Compound & Space group & Case & experiment & Functional & Remark & Result \\
\hline
TiSnS2Se2 & Cm & 2D slab, thickness 1 layer & - & r2SCAN+rVV10 & - & DOS within ~0.2 eV of EF 0.183 states/eV per atom \\
PtRhNiAl3 & P4mm & - & - & DFT (PBE) & - & V/N 13.5 Å3/atom \\
V3B2 & P4/mbm & (100) surface, 8.6 Å film & - & DFT (PBE) & - & surface energy 3.93 J/m² \\
LiFe6Ge4 & R-3m & (0001) slab, 6.4 Å thick film & - & DFT (PBEsol) & - & vacuum work function 4.89 eV \\
half-Heusler LuPtBi & F-43m & (110) slab, 6.9 Å thick film & - & DFT (LDA) & - & average distance from each atom to its closest neighbor 2.761 Å; film thickness (nucleus to nucleus) 5.069 Å; smallest interatomic separation 2.660 Å \\
WZ indium monophosphide & - & (10-10) slab, 10.9 Å thick film & - & DFT (PBE) & - & average distance from each atom to its closest neighbor 2.536 Å; film thickness (nucleus to nucleus) 9.044 Å; smallest interatomic separation 2.472 Å \\
In2AlAs2Sb & Imm2 & (010) surface, 6.5 Å film & - & DFT (PBEsol) & - & theoretical band gap Eg 0.00 eV \\
AlBN2 & P3m1 & (11-20) slab, 12.8 Å thick film & - & PET-MAD-S 1.6+D3(BJ) (machine-learned potential) & - & surface energy 0.89 J/m² \\
Cs2AuCuO2 & C2/m & (010) slab, 5.8 Å thick film & - & DFT (r2SCAN) & - & IP 2.00 eV \\
Ta3TiC4 & P4/mmm & neutral tantalum vacancy (site 2 of 2), 32-atom supercell, elemental reference states & - & MACE-MPA-0 (machine-learned potential) & - & defect formation enthalpy ΔHf 4.66 eV \\
CoCr2O4 & I41/amd & - & CoCr2O4 (Fd-3m): band gap = 2.5 eV (single crystal, 10 K, optical conductivity onset from reflectivity) & DFT (PBEsol) & - & theoretical width of the largest electronic gap close to EF 0.430 eV; theoretical energy gap between occupied and unoccupied states 0.430 eV \\
TaAsCl & R3m & 2D slab, 3-layer-thick film & - & DFT (r2SCAN) & doubtful & vacuum work function 5.12 eV \\